First-principles data

[DFT-r2SCAN] Bi2Sb2P3Br3 (Cm), at the lattice parameters of Bi2Sb2P3I3: mean density of states in a window of roughly ±0.2 eV centred on EF = 0.288 states/eV per atom
[DFT-PBE] TaTiBa2O6 (P4/mmm) (remark: doubtful): mean density of states in a window of roughly ±0.2 eV centred on EF = 0.233 states/eV per atom
[SCAN] Au3Cl2Br (Immm): mean density of states in a window of roughly ±0.2 eV centred on EF = 0.342 states/eV per atom
[DFT (LDA)] B20 MnSi, +1.6% strain along [111], no Poisson relaxation: mean density of states in a window of roughly ±0.2 eV centred on EF = 0.916 states/eV per atom, electron spin polarization in an energy window around EF = -11.49 %, highest spin moment of any atom = 0.713 μB, E_strain = 3.408 meV/atom, uniaxial tensile stress (negative in compression) = 6.694 GPa [lab value: unstrained MnSi (cubic B20, P213): ordered moment 0.4 μB (for Mn, 0 K)]
[DFT-PBE] Mo2HfCN2 (P-3m1): mean density of states in a window of roughly ±0.2 eV centred on EF = 0.503 states/eV per atom
[DFT-PBEsol] CuAu-type BiLi: mean density of states in a window of roughly ±0.2 eV centred on EF = 0.320 states/eV per atom, Fermi-surface average of vF = 13.16 10⁵ m/s, polycrystalline shear modulus in the Voigt-Reuss-Hill approximation = 14.79 GPa, E_VRH = 39.45 GPa, C11 = 97.48 GPa, C12 = 19.98 GPa
[DFT-PBEsol] B2 TiNi (Pm-3m): mean density of states in a window of roughly ±0.2 eV centred on EF = 1.374 states/eV per atom, Fermi-surface average of vF = 3.453 10⁵ m/s
[DFT-PBEsol] ordered Ta0.5Nb0.5C (R-3m), ε_biax = -1.5% in the (0001) plane: mean density of states in a window of roughly ±0.2 eV centred on EF = 0.340 states/eV per atom, Fermi-surface average of vF = 7.495 10⁵ m/s
[DFT (LDA)] VS2 (P-3m1): mean density of states in a window of roughly ±0.2 eV centred on EF = 0.647 states/eV per atom, Fermi-surface average of vF = 3.629 10⁵ m/s
[DFT (LDA)] Al2Ni (I4/mmm), ε_biax = -1% in the (001) plane: mean density of states in a window of roughly ±0.2 eV centred on EF = 0.267 states/eV per atom, Fermi-surface average of vF = 7.922 10⁵ m/s
[DFT-PBE] ZrCo2Si2 (I4/mmm): mean density of states in a window of roughly ±0.2 eV centred on EF = 0.535 states/eV per atom, isotropically averaged Drude plasma energy = 4.292 eV, free-carrier plasma energy in the ab plane = 3.592 eV, bare c-axis plasma frequency ωp,c = 5.428 eV, ρ0λ averaged over transport directions = 12.60 10⁻¹⁶ Ω m², ρ0λ within the basal plane = 16.64 10⁻¹⁶ Ω m²
[DFT-r2SCAN] ScP (Fm-3m), at the lattice parameters of ScAs: mean density of states in a window of roughly ±0.2 eV centred on EF = 0.095 states/eV per atom
[DFT (LDA)] NiSi (Pmmn): mean density of states in a window of roughly ±0.2 eV centred on EF = 0.262 states/eV per atom, Fermi-surface average of vF = 5.871 10⁵ m/s
[BLYP] RhAl4 (R-3m): mean density of states in a window of roughly ±0.2 eV centred on EF = 0.487 states/eV per atom
[DFT-r2SCAN] Hf2N (P42/mnm), under 4 GPa pressure: mean density of states in a window of roughly ±0.2 eV centred on EF = 0.390 states/eV per atom
[TPSS] TaHfC2 (R-3m), ε_biax = -1.5% in the (0001) plane: mean density of states in a window of roughly ±0.2 eV centred on EF = 0.221 states/eV per atom, E_strain = 10.17 meV/atom, mean in-plane stress (negative in compression) = -9.297 GPa
[DFT-PBEsol] Ni2PtPdCo2 (P3m1): mean density of states in a window of roughly ±0.2 eV centred on EF = 1.181 states/eV per atom, electron spin polarization in an energy window around EF = -71.01 %, highest spin moment of any atom = 1.863 μB
[rSCAN] Sn3La (Pm-3m), at the lattice parameters of LaPb3: mean density of states in a window of roughly ±0.2 eV centred on EF = 0.631 states/eV per atom
[DFT-PBE] SnInCu (I4mm), under 2 GPa pressure (remark: doubtful): mean density of states in a window of roughly ±0.2 eV centred on EF = 0.472 states/eV per atom, Fermi-surface average of vF = 9.930 10⁵ m/s
[DFT-r2SCAN] TaTiGe4 (F222): mean density of states in a window of roughly ±0.2 eV centred on EF = 0.318 states/eV per atom
[DFT-r2SCAN] Ti6SiSb (P-6m2), under 7.5 GPa pressure: mean density of states in a window of roughly ±0.2 eV centred on EF = 0.993 states/eV per atom
[DFT-PBEsol] In2CTe (R3m), ε_biax = +1% in the (0001) plane: mean density of states in a window of roughly ±0.2 eV centred on EF = 0.017 states/eV per atom, E_strain = 1.924 meV/atom, mean in-plane stress (negative in compression) = 1.308 GPa
[DFT (LDA)] Ga2Se2Te (R-3m), at the lattice parameters of Sb2Se2Te: mean density of states in a window of roughly ±0.2 eV centred on EF = 0.538 states/eV per atom
[PBE+D3(BJ)] α-SnO (P4/nmm), -1.6% biaxial strain in the (001) plane: mean density of states in a window of roughly ±0.2 eV centred on EF = 0.059 states/eV per atom, E_strain = 5.224 meV/atom, mean in-plane stress (negative in compression) = -2.794 GPa
[MS2] MoAs (I41md), on the lattice of NbAs: mean density of states in a window of roughly ±0.2 eV centred on EF = 0.719 states/eV per atom, Fermi-surface average of vF = 3.433 10⁵ m/s
[DFT (LDA)] CuNi2Mn (Cmmm) (remark: not the ground state): mean density of states in a window of roughly ±0.2 eV centred on EF = 1.099 states/eV per atom, Fermi-surface average of vF = 2.573 10⁵ m/s, highest spin moment of any atom = 2.069 μB
[DFT-r2SCAN] Cu3Co3NbTa (P-6m2), ε_biax = -1.2% in the (11-20) plane: mean density of states in a window of roughly ±0.2 eV centred on EF = 0.774 states/eV per atom, E_strain = 3.958 meV/atom, mean in-plane stress (negative in compression) = -4.210 GPa
[optB88-vdW] Ni2Pd3CoFe2 (Pmmm): mean density of states in a window of roughly ±0.2 eV centred on EF = 0.611 states/eV per atom, electron spin polarization in an energy window around EF = -57.44 %, highest spin moment of any atom = 2.991 μB
[SCAN] Ni3Pt3Fe2 (Pmm2), ε_biax = +1.6% in the (001) plane: mean density of states in a window of roughly ±0.2 eV centred on EF = 0.511 states/eV per atom, electron spin polarization in an energy window around EF = -44.85 %, highest spin moment of any atom = 3.390 μB
[DFT (LDA)] SrPd2AsBi (I4mm), on the lattice of SrPd2AsSb: mean density of states in a window of roughly ±0.2 eV centred on EF = 0.392 states/eV per atom
[vdW-DF-cx] WRuN (P4/nmm), -1.2% uniaxial strain along [100]: mean density of states in a window of roughly ±0.2 eV centred on EF = 0.710 states/eV per atom
[DFT-PBE] Fe2NaO3 (P-3m1) (remark: not the ground state; doubtful): mean density of states in a window of roughly ±0.2 eV centred on EF = 0.349 states/eV per atom, electron spin polarization in an energy window around EF = -97.44 %